CuMoO4-III, Hf substituting for Cu, 1 of 4 replaced / hybrid DFT (HSE06) (remark: not the ground state; doubtful) / computed width of the largest electronic gap close to EF: 0.534 eV
Pm2O3 in #164, neutral Pm self-interstitial, 30 atoms per supercell / DFT (r2SCAN) (remark: 4f levels left out) / computed width of the largest electronic gap close to EF: 3.341 eV / computed gap between the highest occupied and lowest unoccupied levels: 0.000 eV
BiTaO4 in #2, Cd substituting for Bi (site 1 of 2), 1 of 4 replaced / DD-RSH-CAM / computed width of the largest electronic gap close to EF: 2.772 eV / computed gap between the highest occupied and lowest unoccupied levels: 1.640 eV / net spin magnetisation per cell: 1 μB / largest local magnetic moment (spin contribution): 0.273 μB [experiment: undoped BiTaO4 (P-1): band gap = 3.06 eV (powder, UV-vis diffuse reflectance)]
SrSnO3 in #167 / DFT (r2SCAN) / computed width of the largest electronic gap close to EF: 2.564 eV / computed gap between the highest occupied and lowest unoccupied levels: 2.564 eV [experiment: SrSnO3 (orthorhombic, Pnma): optical gap = 3.88 eV (powder, UV-Vis reflectance)]